When RhPtNiAl₃ in P3m1 (-4.5% biaxial strain in the (0001) plane) is calculated with MACE-MPA-0 (machine-learned potential), the volume is 13.0 Å^3/atom.

When NaPt₂Se₃ in R3̄m is calculated with PET-OMAD-S (machine-learned potential), the min. optical phonon freq. at Γ (imag. as negative) is 61.06 cm⁻¹.

When Ba₂Au in Fm3̄m is calculated with SevenNet-0 (machine-learned potential), the formation energy per atom is -0.56 eV/atom.

When Au3PS4 in Pmn21 is calculated with MACE-MPA-0 (machine-learned potential) (remark: doubtful: it relaxed to a cell whose proportions differ from the given one's by over 8%), the formation energy per atom is -0.04 eV/atom.

Measurements on SnO2 (rutile, P42/mnm) find a band gap of 3.8 eV (powder, UV-vis-NIR diffuse reflectance). When pyrite-type SnO2 in Pa-3 is calculated with HSE06, the theoretical electronic band gap is 2.67 eV.

We ran PBEsol on Mg₄RhCu in I422 (+2.25% shear strain between [110] and [001]) (remark: without LO-TO splitting) and found that its highest optical phonon frequency at Γ is 291 cm⁻¹.

We ran r2SCAN on LaAgSb in P6̄m2 and found that its mass per unit volume is 7.469 g/cm^3, its average nearest-neighbor distance is 2.947 Å, its a is 4.659 Å, its c-axis length is 4.358 Å and its mean bond length between the Ag site and its 3 nearest neighbours is 2.690 Å.

We ran HSE06 on CuAl₅ in P3̄m1 and found that its DOS within ~0.2 eV of EF is 0.345 states/eV per atom.